DFT results

[DFT-r2SCAN] YBiIr2O7 (Fd-3m), configurationally random alloy: average first-neighbour Y–O interatomic distance = 2.38 Å, average first-neighbour Bi–O interatomic distance = 2.44 Å
[DFT-r2SCAN] GdAl0.75Sc0.25O3 (Pnma), random alloy: alloy mixing energy E_mix = 22.7 meV per atom, interaction parameter Ω = 0.604 eV per shared site, net spin magnetic moment per atom = 0.00 Bohr magnetons per atom, calculated density = 7.19 g/cc, unit-cell volume increase over the Vegard value = 0.6 %
[DFT-r2SCAN] AgRuF6 (R-3), (10-14) facet, F-terminated, with F beneath, from the bulk band edges: ionization energy = 7.8 eV
[DFT-HSE06] rock-salt magnesium oxide, (Sc_Mg + Ti_Mg) complex (remark: shallow levels aren't counted): highest stable charge state = 3 e, lower limit of the stable charge-state range = 0 e
[DFT-r2SCAN] CZTS (Cu2ZnSnS4) (Pmn2_1): V/N = 20 Å³ per atom [experimental value: Cu2ZnSnS4 (I-4): volume = 20.02 Å³/atom (293 K, diffraction)]
[r²SCAN with HSE06 band edges] H-type lanthanum disilicate (P-1), point defect C_O, 2i site at (0.3, 0.9, 0.98) (remark: further charges may be stable): acceptor ionization energy (0/-1) = 3.22 eV, charge-state transition level (0/-1) under the CBM = 3.62 eV, charge-state transition level (-1/-2) referenced to the VBM = 3.93 eV, charge-state transition level (-1/-2) under the CBM = 2.91 eV
[DFT-r2SCAN] Ba3Ge2B6O16 (P-1), (001) surface, ending in O over Ge, O, O and O: energy of occupied surface states above the valence band maximum = 2.33 eV, direction-averaged surface stress (tensile positive) = 0.9 N/m
[r²SCAN+rVV10 with HSE06 band edges] tungsten dichloride dioxide (WO2Cl2) (Pmc2_1), point defect H_i, in the growth limit that most favours this defect (remark: further charges may be stable): E_form (E_F at midgap) = -0.14 eV
[DFT-r2SCAN] Co2FeGa (Fm-3m), (100) surface, ending in half a plane of FeGa over 2 Co: outward relaxation of surface Ga atoms relative to the slab center = -0.11 Å, outward relaxation of surface Fe atoms relative to the slab center = -0.17 Å
[DFT-r2SCAN] alpha-cristobalite germanium dioxide, (001) facet, O-terminated, with Ge beneath, from the bulk band edges: CBM depth below vacuum = 5.9 eV
[DFT-r2SCAN] Sc6Se2S3 (C2/m): V/N = 20 Å³ per atom
[DFT-r2SCAN] Mg2In (P-62m), (10-10) facet, Mg-terminated, with In, Mg and Mg2In beneath: electron work function = 3.9 eV
[r²SCAN+rVV10 with HSE06 band edges] defect chalcopyrite CdAl2Te4 (I-4), Al vacancy, site 2b at 0 0 0.5 (remark: further charges may be stable): photoluminescence linewidth at 300 K for recombination of a conduction-band electron with the defect in charge state -2 = 0.27 eV
[r²SCAN with HSE06 band edges] stillwellite-type barium borophosphate, point defect Be_B (remark: further charges may be stable): number of unpaired electrons in the 0 charge state = 1, number of unpaired electrons in the -1 charge state = 0.00
[r²SCAN+rVV10] Hg4SeS3 (Pmn2_1), (010) facet, Hg2SeS-terminated, with Hg2S2 beneath: surface energy σ = 0.3 J m-2
[r²SCAN+rVV10] chromium tritelluride (CrTe3) (P2_1/c), (100) facet, Te-terminated, with 2 Te beneath: surface energy σ = 0.2 J m-2
[DFT-r2SCAN] low-temperature Ag7PS6 argyrodite, (110) facet, AgS2-terminated, with 2 Ag beneath, from the bulk band edges: CBM depth below vacuum = 4.3 eV
[DD-RSH-CAM] CaAl2Si2-type BaCd2As2 (P-3m1), point defect V_As (remark: further charges may be stable): charge-state transition level (+1/0) referenced to the VBM = 1.04 eV, donor ionization energy (+1/0) = 0.00 eV
[DFT-r2SCAN] zinc tetracyanonickelate (ZnNi(CN)4) (P4_2/mcm), (111) facet, terminated by a half-occupied layer of Ni, with ZnCN beneath, from the bulk band edges: ionization energy = 7.0 eV
[DFT-HSE06] KNaPrNbO5 (P4/nmm), (001) facet, terminated by a half-occupied layer of K, with O beneath, from the bulk band edges (remark: 4f levels left out): ionization energy = 5.1 eV
[r²SCAN+U] Ca2FeO3Cl (P4/nmm), (102) facet, O-terminated, with Fe, Ca, O and O beneath: on-site magnetic moment μ of the outermost Fe atoms = 3.66 Bohr magnetons
[r²SCAN+rVV10 with HSE06 band edges] Ag3NbS4 (P-43m), point defect Ni_Nb (remark: further charges may be stable): charge-state transition level (+1/0) referenced to the VBM = 0.18 eV, donor ionization energy (+1/0) = 2.38 eV, acceptor ionization energy (0/-1) = 1.02 eV, charge-state transition level (0/-1) under the CBM = 1.53 eV, charge-state transition level (-1/-2) referenced to the VBM = 1.91 eV, charge-state transition level (-1/-2) under the CBM = 0.64 eV
[DFT-r2SCAN] ZrP2S6 (P42/m), (201) surface, ending in S over S: electron work function = 5.7 eV
[DFT-r2SCAN] kagome FeSn (P6/mmm), (10-11) surface, ending in Sn over FeSn: electron work function = 4.5 eV [experimental value: FeSn (hexagonal kagome (alternating Fe3Sn and Sn2 layers), P6/mmm): work function = 4.1 eV (film, (0001) face, secondary electron cut-off photoemission)]